Computed values

| Compound | Space group | Case | Theory | Volume [Å³/atom] | experiment |
|---|---|---|---|---|---|
| RhC$_{4}$N$_{2}$H$_{4}$Br$_{2}$ | Cmmm, no. 65 | - | r2SCAN+rVV10 | 12 | - |
| GaAl$_{5}$As$_{6}$ | Pmm2, no. 25 | at 0.5 GPa | GFN1-xTB (tight binding) | 22 | - |
| Pd5Ag2Te | I4mm | - | PET-OMat-S (machine-learned potential) | 17 | - |
| NiCo$_{2}$CuSn$_{2}$ | Immm, no. 71 | - | PET-OMat-S (machine-learned potential) | 15 | - |
| U$_{3}$As$_{4}$ | I-43d, no. 220 | - | PET-OMat-S (machine-learned potential) | 22 | - |
| HfZrMoTiO$_{8}$ | P222, no. 16 | +0.8% uniaxial strain along [010] | DFT-HSE06 | 11 | - |
| CdHg$_{2}$ZnTe$_{4}$ | R3m, no. 160 | - | MACE-MPA-0 (machine-learned potential) | 35 | - |
| Ba$_{2}$Pd$_{4}$Zn$_{3}$Ga | P-4m2, no. 115 | - | SevenNet-0 (machine-learned potential) | 22 | - |
| LaZn$_{2}$In | Cmcm, no. 63 | - | PET-OMat-S (machine-learned potential) | 23 | - |
| C22H18N2O2S4 | P21/c | - | HSE06+D3(BJ) | 11 | volume 11.51 Å³/atom (298 K, diffraction) |
| GeSi$_{5}$ | C222, no. 21 | - | SG4 | 20 | - |
| Ti$_{7}$Mn$_{2}$ | C2/m, no. 12 | -0.8% biaxial strain in the (001) plane | DFT-r2SCAN | 15 | - |
| Ni$_{2}$SnSb | P-6m2, no. 187 | - | DFT-PBEsol | 17 | - |
| MgTiN2 | I41/amd | - | DFT-HSE06 | 10 | - |
| Cr2Fe5Pd3 | P2/m | - | CHGNet 0.3.0 (machine-learned potential) | 13 | - |
| C$_{4}$H$_{9}$NO$_{4}$Se | Pc, no. 7 | - | rVV10 | 10 | - |